Simulation summary

rSCAN gives a neutral Ti-on-Hf antisite in Hf2Ti2CN3 (R-3m) (32-atom cell) a density of states within about 0.4 eV of the Fermi level of 0.304 states/eV per atom.
rev-vdW-DF2 gives rhombohedral PbSnSe<sub>3</sub> (R3m) a formation energy of -0.37 eV per atom.
DFT (PBEsol) gives the (110) orthorhombic CrB<sub>4</sub> surface (Immm) (d<sub>slab</sub> = 9.7 Å) (remark: doubtful) a mean distance to the nearest neighbour of 1.775 Å, a distance between the film's outermost nuclei of 7.993 Å and a shortest distance between two atoms of 1.641 Å.
r2SCAN meta-GGA predicts that Cr-site vanadium in cubic Cr<sub>3</sub>Ga (Pm-3n) (1 of 24 replaced) has a substitution energy of -0.69 eV.
PBE+D3(BJ) gives a two-dimensional crystal of tetragonal YOI (P4/nmm) (1 layer thick) a formation energy of -2.91 eV per atom.
DFT (PBEsol) gives tetragonal CeCuSb<sub>2</sub> (P4/nmm) a lattice constant a of 4.331 Å, a lattice constant c of 9.617 Å, a density of 8.231 g/cm³, a mean distance to the nearest neighbour of 2.885 Å and a shortest distance between two atoms of 2.650 Å. When it is measured, a = 4.337, c = 10.233 Å (tetragonal ZrCuSi2-type, single crystal).
vdW-DF-cx predicts that CaIrO3 (Cmcm) has a density of states within about 0.4 eV of the Fermi level of 0.511 states/eV per atom, a spin polarisation near the Fermi level of -7.00 % and a largest spin moment on one atom of 0.310 μB.
DFT (PBEsol) gives Mg2CdZnTe4 (P3m1) a lattice constant a of 4.487 Å and a lattice constant c of 14.78 Å.
GLLB-SC predicts that monoclinic WMoS<sub>2</sub>Se<sub>2</sub> (Cm) has a calculated smallest direct gap of 1.835 eV. Experiment gives WMoS2Se2 (alloy, P63/mmc) an optical gap of 1.74 eV (nanostructure, UV-Vis absorbance).
DFT (PBEsol) predicts that the (11-20) rhombohedral Hf<sub>2</sub>Ti<sub>2</sub>C<sub>3</sub>N surface (R-3m) (d<sub>slab</sub> = 7.9 Å) has a mean distance to the nearest neighbour of 2.118 Å, a distance between the film's outermost nuclei of 6.474 Å and a shortest distance between two atoms of 1.994 Å.
DFT (PBEsol) gives the (100) orthorhombic ZrTiO<sub>4</sub> surface (Pmn2<sub>1</sub>) (d<sub>slab</sub> = 7.8 Å) an ionization potential of 7.38 eV.
r²SCAN+rVV10 gives a two-dimensional crystal of alpha-TiBr<sub>3</sub> (2 layers thick) a largest spin moment on one atom of 0.892 μB.